| Crystal | Symmetry | System | Theory | Remark | Average volume per atom [Å³ per atom] | expt. |
|---|---|---|---|---|---|---|
| Pt₅Ni₄Ti | P4/mmm, no. 123 | - | r2SCAN | doubtful | 14 | - |
| Ga₂Al₂NAs₃ | P3m1, no. 156 | - | SevenNet-0 (machine-learned potential) | - | 20 | - |
| ZrBa₂GeO₆ | P4/mmm, no. 123 | P4/mmm configuration, 67% heteroatomic pairs | rigid-ion Morse (force field) | - | 13 | - |
| CoNi2Cu3Al6 | Pm | +3% biaxial strain in the (001) plane | PET-OMat-S (machine-learned potential) | - | 13 | - |
| AlIn₂La₆Ge | F222, no. 22 | - | r2SCAN | - | 31 | - |
| Al₃Ni₂Ru | P3̄m1, no. 164 | +0.75% equibiaxial strain in (112̄0) | MACE-MPA-0 (machine-learned potential) | - | 13 | - |
| AgSc2AsSe2 | I-4m2 | - | r²SCANh | - | 28 | - |
| Ga₂Ni₂LaMg | P3̄m1, no. 164 | +0.8% equibiaxial strain in (0001) | LDA | - | 17 | - |
| MoCaF₆ | Fm3̄m, no. 225 | - | SevenNet-0 (machine-learned potential) | - | 19 | - |
| C₅H₇Cl₂N₅ | Pnma, no. 62 | - | HSE06+D3 | - | 11 | volume = 10.73 Å³/atom (150 K, diffraction) |
| Ru4RhNi | P3m1 | at 5 GPa | PBEsol | - | 13 | - |
| CdCu₂GeS₂Te₂ | Ama2, no. 40 | +1.6% equibiaxial strain in (100) | r2SCAN | - | 25 | - |
| GaMn₄C₂As | P6̄m2, no. 187 | at 4.5 GPa | LDA | doubtful | 10 | - |
| C₂H₆Te₂ | P2₁2₁2₁, no. 19 | - | rVV10 | - | 14 | - |
| Al₃Cu₂Ni₂ | I4mm, no. 107 | +1.2% equibiaxial strain in (001) | PBEsol | - | 12 | - |
| C₆H₁₄P₄O₄Te₂ | P1̄, no. 2 | - | rVV10 | - | 14 | - |